Q: What does r2SCAN meta-GGA give for InZn₂NaS₄ (space group R3̄m)?
A: The net moment is 0.00 μB/atom.

Task: estimate the r2SCAN meta-GGA result for WYO₄Cl (space group C2/m).
Answer: net moment 0.00 μB/atom

Q: What does r²SCAN+rVV10 give for KH₂SCl (space group Pmma)?
A: The net moment is 0.00 μB/atom.

Task: estimate the r²SCAN+rVV10 result for Ac₃SbSe₃ (space group C2).
Answer: net moment 0.00 μB/atom

Q: What does DFT (PBE) give for CoLiPO₄ (space group Cmcm)?
A: The net moment is 0.00 μB/atom.
In experiments on CoLiPO4 (olivine, orthorhombic, Pnma), the saturation moment per atom is 0.5143 μB (along b, pulsed-field magnetization).

Q: What does HSE06 hybrid DFT give for KAsO₃ (space group C222₁)?
A: The net moment is 0.00 μB/atom.

Q: What does r²SCAN+rVV10 give for chalcopyrite MgGeAs₂?
A: The net moment is 0.00 μB/atom.

Q: What does r2SCAN meta-GGA give for TcLi₂O₃ (space group C2/c)?
A: The net moment is 0.00 μB/atom.